DFT results

At the PET-OMAD-S (machine-learned potential) level, Cd3Zn3S5Se (space group P3m1) shows a K0 of 64 GPa.

According to HSE06, CrB-type YGe (space group Cmcm) (+3.6% shear strain between [010] and [100]) (remark: without LO-TO splitting) has a highest-frequency Γ mode without LO–TO splitting of 213 1/cm.

At the PET-OMat-S (machine-learned potential) level, BaAu₂SnTe₄ (space group I222) shows a V/N of 36.2 Å3/atom.

According to LDA, MgCdInBi (space group Pmmm) has a heat of formation of -0.04 eV/atom.

At the r2SCAN+rVV10 level, MAX-phase Ti₂AlN shows a heat of formation of -1.34 eV/atom.

According to rev-vdW-DF2, SiAsN (space group P2₁3) has a hole conductivity effective mass (directional harmonic mean) of 0.361 mₑ.

At the HSE06+BSE level, Mg₂ZnO₃ (space group P4/nmm) shows a n(589 nm) with excitonic effects of 1.873.

At the PET-MAD-S 1.6 (machine-learned potential) level, Pb2MgS2Se (space group I4/mmm) shows an elastic stiffness coefficient c44 of 4.62 GPa and a Poisson's ratio (Hill) of 0.348.

According to PBEsol, Ti3Ru4Cu (space group Pmmm) has a K0 of 234 GPa.

At the HSE06 level, AgBiF4 (space group I41/amd) (+2.4% biaxial strain in the (001) plane, other dimensions held) (remark: without LO-TO splitting) shows a highest-frequency Γ mode without LO–TO splitting of 402 1/cm.

At the r2SCAN level, La₂ZnSi (space group Fm3̄m) shows a density of 5.977 g/cm^3, an avg. NN distance rNN of 3.224 Å, a cell parameter a of 7.445 Å and a Zn-site bond length averaged over the 8 nearest neighbours of 3.224 Å.

At the BLYP level, SrZrP₂O₈ (space group P3̄) shows a hole conductivity effective mass (directional harmonic mean) of 2.275 mₑ.

At the LDA level, Sc₂SbAsO₆ (space group R3m) (biaxial ε∥ = -1.6%, (101̄0) plane) shows a calculated Eg of 3.69 eV.

At the PBEsol+DMFT level, WMo₅Pt₂ (space group P4̄m2) shows a largest persistent d-electron local moment in the paramagnet of 0.141 Bohr magnetons, a maximum instantaneous local moment of a d shell of 1.776 Bohr magnetons and a quasiparticle mass enhancement of 1.105.

According to PBEsol, LiSnBr₃ (space group P2₁/m) (shear strain of +2.25% between the [100] and [010] directions) has an E(ε) − E(0) of 0.085 meV/atom and a shear stress σs of 0.040 GPa.

According to HSE06, Ag₂In₂SSe₃ (space group C2) has a V/N of 27.4 Å3/atom.

According to optB86b-vdW, MgSr₂Zn (space group Fm3̄m) has a heat of formation of -0.11 eV/atom.

According to r2SCAN+D3(BJ), ScBrI2 (space group Cm) has a minimum optical phonon frequency ω_min at the Γ point (imaginary modes negative) of 29.91 1/cm.

At the PET-OMat-S+D3(BJ) (machine-learned potential) level, LiTaOsGe (space group F4̄3m) shows a V/N of 14.1 Å3/atom.

At the PBEsol level, HgCdZn₆Se₈ (space group P4̄2m) shows a Debye temperature from elastic constants of 235.3 K.

According to PBEsol, Ba₃Sr₃Te₂Se₄ (space group C2) has a speed of sound (shear waves, polycrystal) of 2.146 km/s and a Debye temperature from elastic constants of 217.6 K.

At the SevenNet-l3i5 (machine-learned potential) level, CaAg₂SnTe₄ (space group I4̄2m) shows a K0 of 33 GPa.

At the r2SCAN level, GaAlPSb (space group P4̄m2) (remark: without LO-TO splitting) shows a highest-frequency Γ mode without LO–TO splitting of 404 1/cm.

According to HSE06, Ga₅As₄Sb (space group I4̄m2) has a calculated Eg of 0.97 eV.

According to PET-OMat-S (machine-learned potential), CdPdAu₆ (space group I4/mmm) has a minimum optical phonon frequency ω_min at the Γ point (imaginary modes negative) of 47.15 1/cm.

According to PBEsol, Hg2Zn3Se2Te3 (space group R3m) has a V/N of 28.2 Å3/atom.

At the PET-OMAD-S+D3(BJ) (machine-learned potential) level, Mg₂SSe (space group I4̄2d) (biaxial ε∥ = -2%, (001) plane) shows a direction-averaged lattice contribution to the thermal conductivity at 300 K of 6.849 W/(m K), a lattice thermal conductivity perpendicular to the c axis at 300 K of 6.942 W/(m K), a phonon thermal conductivity along the c-axis at 300 K of 6.664 W/(m K) and a Tr(κL)/3 at 300 K with zero isotopic mass variance of 7.052 W/(m K).

At the HSE06 level, RbBaP (space group F4̄3m) shows a conduction-band effective mass of 0.26 mₑ.

According to HSE06, AgSbSe (space group C2/m) (remark: doubtful) has a calculated minimum direct band gap of 0.536 eV.

At the MACE-MPA-0 (machine-learned potential) level, Ca₃Ir₂Au (space group P4/mmm) shows a G_VRH of 26.68 GPa, an aggregate Young's modulus Y (VRH) of 70.65 GPa, an elastic stiffness coefficient c11 of 88.62 GPa, an elastic stiffness coefficient c12 of 50.41 GPa, an elastic stiffness coefficient c13 of 58.00 GPa and an elastic stiffness coefficient c33 of 93.50 GPa.

At the DD-r2SCANH+SOC level, Ga2Te5 (space group I4/m) (-2.4% uniaxial strain along [001]) shows a calculated minimum direct band gap of 1.664 eV. As measured, Ga2Te5 (I4/m) has a smallest direct gap of 1.36 eV (film, optical absorption corrected for scattering).

According to PET-OMat-S (machine-learned potential), cubic Hf₃N₄ (space group I4̄3d) has a V/N of 10.8 Å3/atom. Measurements on it find a volume of 10.75 Å³/atom (diffraction).